First-principles data

A15 Nb$_3$Rh was studied in PET-OMat-S (machine-learned potential), where its atomic volume equals 17.3 A^3/atom. In experiments on it, the volume is 16.73 Å³/atom (diffraction).
Within HSE06, TaVPt6 [Cmmm] (+2.4% biaxial strain in the (001) plane) (remark: without LO-TO splitting) is found to have a maximum zone-center phonon frequency (no LO-TO splitting) of 209 cm-1.